DFT results

At the PBEsol level, ordered Hf$_{1.5}$Zr$_{0.5}$CN in No. 123 shows a V/N of 11.9 Å³ per atom.
At the LAK level, TiRhAs in F-43m (+1% uniaxial strain along [111]) shows an E$_{strained}$ − E$_{unstrained}$ of 0.801 meV atom⁻¹ and a longitudinal stress in uniaxial tension (+) or compression (−) of 1.720 GPa.
According to SCAN+rVV10, WS in I41md (on the lattice of NbS) has a density of states N(E) averaged over approximately E$_{F}$ ± 0.2 eV of 0.740 states/eV per atom and an average Fermi velocity of 4.219 10⁵ m/s.
At the AM05 level, TaNbIn in I4mm shows a calculated band gap E$_{g}$ of 0.00 eV.
According to optB88-vdW, Sr$_{2}$PtAl in No. 160 has an elastic Debye temperature θ$_{D}$ of 130.9 K.
According to PBEsol, Ta$_{2}$O$_{5}$ (tantalum(V) oxide) in No. 65 (at 6 gigapascals) has a largest O–ligand distance in the first coordination shell of 2.177 Å and a volume strain ε$_{V}$ of -2.453 %.
At the PET-OMat-S (machine-learned potential) level, ordered In$_{0.8}$Al$_{0.2}$P$_{0.8}$Sb$_{0.2}$ in No. 160 shows a second-order elastic constant C$_{44}$ of 26.11 GPa, a Poisson's ratio (Hill) of 0.272, an empirical Vickers hardness estimate of 4.522 GPa, a v$_{L}$ (polycrystal) of 4.623 km/s, an aggregate shear-wave velocity V$_{S}$ of 2.587 km/s and an elastic Debye temperature θ$_{D}$ of 285.2 K.
According to PBEsol, Y$_{3}$InN in No. 221 (+1.5% (001) biaxial strain) has a V/N of 22.1 Å³ per atom.
At the r²SCAN level, Lu$_{6}$CoO$_{12}$ in No. 148 shows a density of states N(E) averaged over approximately E$_{F}$ ± 0.4 eV of 0.420 states/eV per atom, a spin polarisation near the Fermi level of -46.60 % and a largest local magnetic moment (spin contribution) of 1.642 μB.
At the PET-OMat-S (machine-learned potential) level, EuMnSbF in No. 59 (remark: doubtful: it relaxed to a cell whose proportions differ from the given one's by over 8%) shows a V/N of 23.0 Å³ per atom. In experiments on EuMnSbF (P4/nmm), the volume is 21.93 Å³/atom (293 K, diffraction).
At the PBEsol level, Ag$_{5}$Pd in No. 155 shows a lowest zone-centre optic mode frequency (negative when imaginary) of 75.02 cm⁻¹.
According to SCAN, ordered Cs$_{0.75}$Rb$_{1.25}$S in No. 6 (remark: doubtful: it includes the strain energy of another functional's geometry) has an E$_{form}$ of -1.21 eV per atom.